With r²SCAN, we obtain for PbTaNbV2O11 [R3m] (-1% biaxial strain in the (0001) plane) a conduction-band effective mass of 0.93 mₑ.
Calculations on Nb2ZrC2 [Immm, #71] with GGA-PBEsol yield a compression modulus of 209 GPa.
With MACE-MPA-0 (machine-learned potential), we obtain for scheelite-type lutetium orthovanadate [I41/a, #88] a volume per atom of 12 Å³/atom. Experimentally, LuVO4 (I41/amd) has a volume of 12.80 Å³/atom (298 K, diffraction).
With GFN1-xTB (tight binding), we obtain for 87R-silicon carbide ((0001) in-plane biaxial strain of +1.6%) a conduction-band effective mass of 0.63 mₑ. When unstrained SiC (α, P63mc) is measured, the electron mass is 0.6 m_e (averaged effective mass).
Calculations on Cr2GaC MAX phase [P63/mmc] with vdW-DF-cx yield a density of electronic states g(E) within roughly 0.2 eV on either side of the Fermi level of 0.833 states/eV per atom.
With r2SCAN+D3(BJ), we obtain for ZrSnSe2Te2 [Cm, #8] a volumetric mass density of 5.835 g/cc, a mean nearest-neighbor separation of 2.743 angstrom, a unit-cell edge length a of 14.86 angstrom, a lattice parameter b of 3.855 angstrom, a cell parameter along the c axis of 7.014 angstrom and an interaxial angle β in the conventional cell of 118.0 deg.
Calculations on magnesium orthosilicate [P-3m1, #164] (uniaxially strained by -2.25% along [1-100]) with r²SCAN yield a median optical excitation energy of 13.31 eV, a strain energy per atom of 2.841 meV/atom and a longitudinal stress in uniaxial tension (+) or compression (−) of -3.750 GPa.
Calculations on Ta2SrBa3O9 [P63/m, #176] ((0001) in-plane biaxial strain of +0.8%) with r²SCAN yield a strain energy per atom of 0.956 meV/atom and an average in-plane stress (tensile positive) of 1.281 GPa.
With rSCAN, we obtain for CuLuBaTe3 [Cmcm, #63] (remark: doubtful: it includes the strain energy of another functional's geometry) a formation enthalpy of -1.4 eV atom⁻¹.
Calculations on In3MgFe [Pm-3m, #221] with GGA-PBEsol (remark: not the ground state; doubtful) yield a min. optical phonon freq. at Γ (imag. as negative) of -28.83 cm⁻¹.
Calculations on Ag5Co [P4/mmm, #123] with GGA-PBEsol yield a volumetric mass density of 10.59 g/cc, a mean nearest-neighbor separation of 2.734 angstrom, a unit-cell edge length a of 2.787 angstrom, a cell parameter along the c axis of 12.08 angstrom and an avg. NN distance at the Ag site (12 neighbors) of 2.827 angstrom.
Calculations on Zn3Se2Te [P31m] with PET-OMAD-S (machine-learned potential) yield a formation enthalpy of -0.6 eV atom⁻¹.
With vdW-DF2, we obtain for C14H9I [Pnma, #62] (pressure: 3 GPa) a conduction-band effective mass of 1.56 mₑ.
Calculations on Ba5AgZn4 [P4/mmm] with WC yield a volume per atom of 30 Å³/atom.
Calculations on ordered InP0.5As0.5 [Pm, #6] ((100) in-plane biaxial strain of +1%) with HSE yield a calculated energy band gap of 0.8 eV.
With LDA, we obtain for Co4Pt4Ge [I4/mmm, #139] an orbital moment of the most magnetic element of 0.054 μB, an isotropic Poisson ratio (VRH) of 0.326, a longitudinal sound velocity vl (polycrystalline) of 4.853 km/s, a polycrystalline shear wave velocity of 2.464 km/s and a θD from the mean sound velocity of 353.2 K.
Calculations on indium monoselenide [C2/m, #12] with TASK yield a calculated energy band gap of 2.0 eV. Experimentally, InSe (phase not stated) has a band gap of 1.3 eV (300 K).
Calculations on PbPd7As2 [I4/mmm, #139] with r2SCAN+SOC (remark: doubtful: it includes the strain energy of another functional's geometry) yield a formation enthalpy of -0.4 eV atom⁻¹.
With r²SCAN, we obtain for Co4MoHf5 [P4/mmm, #123] a density of electronic states g(E) within roughly 0.2 eV on either side of the Fermi level of 0.572 states/eV per atom, a spin polarization around the Fermi energy of 31.49 %, a VRH shear modulus G of 76.83 GPa, a Hill-averaged Young's modulus of 197.6 GPa, a single-crystal elastic constant C11 of 259.7 GPa and a single-crystal elastic constant C12 of 110.4 GPa.
Calculations on RhW2Ti3 [I4/mmm, #139] (ordered, space group I4/mmm, 67% unlike pairs) with OFR2 yield a density of electronic states g(E) within roughly 0.4 eV on either side of the Fermi level of 0.940 states/eV per atom.
With PET-OMat-S (machine-learned potential), we obtain for ZrCuLa3S7 [P63, #173] a VRH shear modulus G of 8.16 GPa, a Hill-averaged Young's modulus of 23.26 GPa, a single-crystal elastic constant C11 of 68.14 GPa, a single-crystal elastic constant C12 of 44.11 GPa, a single-crystal elastic constant C13 of 45.25 GPa and a single-crystal elastic constant C33 of 63.53 GPa.
Calculations on gallium [Pm-3n, #223] with HSE yield a volume per atom of 19 Å³/atom. Experiment gives Ga (Cmcm) a volume of 18.68 Å³/atom (257 K, diffraction).
With r2SCAN+rVV10, we obtain for CaBaTi2O6 [P4mm] a mh* (harmonic average over directions) of 1.401 mₑ.
With r²SCAN, we obtain for Pb2SbTaO6 [R-3, #148] (pressure: 6 GPa) a unit-cell edge length a of 5.964 angstrom, a cell parameter along the c axis of 13.63 angstrom, a volumetric mass density of 9.647 g/cc, a mean nearest-neighbor separation of 2.118 angstrom and an avg. NN distance at the Pb site (9 neighbors) of 2.763 angstrom.